{"formula": "orthopyroxene MgGeO3", "xc": "DFT (LDA)", "bulk elastic modulus [GPa]": 124, "lab value": "MgGeO3 (ilmenite, R-3): bulk modulus = 195 GPa"}
{"formula": "alpha-KNO3", "sg": "Pnma", "xc": "HSE06+D3", "maximum phonon frequency ω_max at Γ (HSE06, no NAC) [1/cm]": 1544, "relative contribution of the most intense peak to the total infrared intensity at the HSE06 level [%]": 44, "maximum IR mode intensity calculated with HSE06 [km/mol per formula unit]": 776, "total IR intensity per unit volume (HSE06) [km/mol per Å³]": 22.68, "position of the strongest IR peak (HSE06) [1/cm]": 1473}
{"formula": "In3Zr2Sc3 (11-22) surface", "sg": "P6_3/mcm, hexagonal", "xc": "DFT-r2SCAN", "work function [eV]": 3.67}
{"formula": "Tl2PbZrSe4", "sg": "C2/c", "case": "(100) surface", "xc": "r²SCAN+rVV10", "E_surf [J/m²]": 0.33}
{"formula": "InY3S6", "sg": "Pnnm, orthorhombic", "xc": "DFT-HSE06", "calculated E_g [eV]": 1.85}
{"formula": "Mo2Ba3O9", "sg": "R-3c, rhombohedral", "xc": "DFT-r2SCAN", "net magnetization [μB/atom]": 0.00}
{"formula": "ordered Mg0.2Cd0.8Se", "sg": "I-4, tetragonal", "case": "temperature: 300, mass of: Mg, mass: 112.4", "xc": "Boltzmann equation in r²SCAN+rVV10, with Mg's mass set to 112.4", "orientation-averaged phonon thermal conductivity at 300 K from the Boltzmann transport equation using r²SCAN and a modified mass for one element [W m⁻¹ K⁻¹]": 6.33, "largest eigenvalue of κ_lat (r2SCAN, phonon BTE, T = 300 K, one element's mass altered) [W m⁻¹ K⁻¹]": 6.71, "minimum over directions of the lattice thermal conductivity κ_l at 300 K from r2SCAN Boltzmann transport with mass substitution on one element [W m⁻¹ K⁻¹]": 5.57, "lattice thermal conductivity anisotropy κ_max/κ_min at 300 K with one element's mass changed (BTE, r2SCAN)": 1.21, "mean phonon thermal conductivity of the isotopically pure crystal at 300 K from the Boltzmann transport equation in r2SCAN, with the mass of one element altered [W m⁻¹ K⁻¹]": 6.45, "mean fractional linewidth ⟨Γ/ω⟩ at T = 300 K from the phonon BTE (r2SCAN, one element assigned a different mass) [%]": 2.33}
{"formula": "GaAg2NaF6", "sg": "P2_1/c, monoclinic", "xc": "r²SCAN0", "calculated E_g [eV]": 5.28}
{"formula": "MgTm2Ge2", "sg": "P4/mbm, tetragonal", "xc": "DFT-r2SCAN", "modulus of rigidity [GPa]": 66, "elastic modulus (E) [GPa]": 156}
{"formula": "ordered Mg0.8Hg0.2S", "sg": "R3m, rhombohedral", "xc": "an optimally tuned hybrid with spin-orbit coupling", "calculated E_g [eV]": 2.83}
{"formula": "ordered Mg0.5Cd0.5GeP2 (121) surface", "sg": "I-4, tetragonal", "xc": "r²SCAN+rVV10", "E_surf [J/m²]": 0.99}
{"formula": "monoclinic AgO", "xc": "r²SCANh", "calculated lowest direct bandgap [eV]": 1.07, "calculated band-gap energy (incl. SOC) [eV]": 0.79, "calculated density [g/cm^3]": 7.60, "energy relative to competing phases [meV/atom]": 35, "lab value": "band gap = 1.1 eV (upper end of a quoted experimental range), density = 7.44 g/cm³ (298 K)"}
{"formula": "Zr4SiC3", "sg": "P63/mmc", "case": "compare: mixture", "xc": "DFT (LDA)", "V_LDA [Å3/atom]": 14.05, "E_f (LDA) [eV per atom]": -0.909}
{"formula": "SrGaBO3F2", "sg": "P-62c, hexagonal", "case": "temperature: 300", "xc": "Boltzmann equation in the hybrid HSE06", "mean frequency-normalised phonon linewidth at 300 K from HSE06 Boltzmann transport [%]": 15.13}
{"formula": "In2Mg2S5", "sg": "P-3m1, trigonal", "xc": "DFT-HSE06", "calculated lowest direct bandgap [eV]": 2.16}
{"formula": "spinel Sc2CdS4", "xc": "DFT-HSE06", "calculated lowest direct bandgap [eV]": 1.97, "calculated band-gap energy (incl. SOC) [eV]": 1.94, "lab value": "optical gap = 2.3 eV (spinel, optical absorption)"}
{"formula": "PbSr2O4", "sg": "Pbam, orthorhombic", "xc": "r²SCAN with the gap of HSE06, with independent particles", "imaginary part of the film's refractive index at 193 nm": 0.70, "film refractive index at 193 nm": 2.37}
{"formula": "Au3NaO4", "sg": "Pm-3n, cubic", "xc": "DFT-HSE06", "calculated E_g [eV]": 0.00}
{"formula": "CsSmCdS3", "sg": "Cmcm", "xc": "DFT-r2SCAN", "modulus of rigidity [GPa]": 17, "elastic modulus (E) [GPa]": 42}
{"formula": "MgAgAs-type SnAuSc", "xc": "rev-vdW-DF2", "formation energy [eV per atom]": -0.79}
{"formula": "Ta2MgBa3O9", "sg": "P-3m1, trigonal", "case": "gap: own, wavelength: 450, height: 90", "xc": "MPB, on r²SCAN with the gap of VASP's r²SCAN", "minimum pitch between two waveguides at 450 nm [nm]": 668}
{"formula": "Nb2O3", "sg": "C2/c", "case": "(310) surface", "xc": "DFT-r2SCAN", "E_surf [J/m²]": 1.81}
{"formula": "GdTb(PO4)2", "sg": "I-4m2", "xc": "Boltzmann equation in r²SCAN", "relative coherence contribution to the lattice thermal conductivity at 300 K (BTE, r2SCAN) [%]": 2.24, "mean phonon Γ/ω at 300 K (r2SCAN BTE) [%]": 1.06}
{"formula": "HfY3N4", "sg": "C2/m, monoclinic", "xc": "DFT-r2SCAN", "bulk elastic modulus [GPa]": 194}